Formula & Symmetry & System & Method & Remark & Result & observed \\
\hline
S & C2221 & -0.75% biaxial strain in the (001) plane & PET-OMAD-S+D3(BJ) (machine-learned potential) & - & energy relative to the unstrained cell 0.264 meV/atom; mean in-plane stress, positive in tension -0.279 GPa & - \\
Ti$_4$TaCo$_3$ & P4/mmm & - & DFT-HSE06 & - & density of states within about 0.2 eV of the Fermi level 0.644 states/eV per atom & - \\
B$_2$PSb & R3m & +2% uniaxial strain along [11-20] & SevenNet-l3i5+D3(BJ) (machine-learned potential) & without LO-TO splitting & highest zone-center phonon frequency 716 cm⁻¹ & - \\
TaSTe & F$\bar{4}$3m & - & DFT-PBEsol & - & calculated band gap 0.00 eV & - \\
AgAu$_2$Cu$_9$ & P$\bar{3}$m1 & - & DFT-PBEsol & - & elastic constant C33 270.5 GPa; elastic constant C44 47.32 GPa; Poisson's ratio (Hill average) 0.351; longitudinal speed of sound in a polycrystal 4.521 km/s; transverse speed of sound in a polycrystal 2.169 km/s; elastic Debye temperature 310.6 K & - \\
B$_2$NSb & R3m & - & PET-OMat-S (machine-learned potential) & - & volume 12.1 Å³ per atom & - \\
MoN2 & P-6m2 & +2.25% biaxial strain in the (0001) plane & M11 & - & calculated smallest direct gap 5.433 eV & - \\
Zr$_2$PtPd & Cmmm & - & r2SCAN+rVV10 & - & density of states within about 0.2 eV of the Fermi level 1.001 states/eV per atom; mean Fermi velocity 4.520 10⁵ m/s & - \\
Au$_2$AgNiIn$_2$ & C2 & +3% biaxial strain in the (010) plane, other dimensions held & PET-OMat-S (machine-learned potential) & - & lowest optical phonon at the zone centre (negative if imaginary) 30.10 cm⁻¹ & - \\
ordered Hf$_{0.5}$Ti$_{2.5}$In & Cmmm & - & DFT-r2SCAN & - & density 7.186 g/cm³; mean distance to the nearest neighbour 2.892 Å; lattice constant a 5.815 Å; lattice constant b 8.850 Å; lattice constant c 5.814 Å; mean distance from Ti to its 12 nearest neighbours 2.982 Å & - \\
Pt$_2$SiGe$_2$ & Cm & - & DFT-r2SCAN & - & volume 18.5 Å³ per atom & - \\
BaIn$_2$ & Imma & - & DFT-HSE06 & doubtful: it includes the strain energy of another functional's geometry & formation energy -0.59 eV per atom & - \\
Ca$_2$Pd$_3$ & Immm & - & DFT-HSE06 & doubtful: it includes the strain energy of another functional's geometry & formation energy -0.78 eV per atom & - \\
W$_2$IrPt & P4/mmm & - & DFT-PBEsol & - & resistivity at 300 K 11.5 μΩ cm & - \\
SrGa2Bi & P4/mmm & - & DFT-HSE06 & - & calculated band gap 0.00 eV & - \\
CoPd$_3$ & P4/mmm & +2% biaxial strain in the (001) plane, other dimensions held & PBEsol+SOC & - & density of states within about 0.2 eV of the Fermi level 1.133 states/eV per atom; largest spin moment on one atom 2.057 μB; largest orbital moment on one atom, in size 0.109 μB & unstrained CoPd3 (alloy, Fm-3m): ordered moment = 2 μB (for Co, neutron diffuse scattering) \\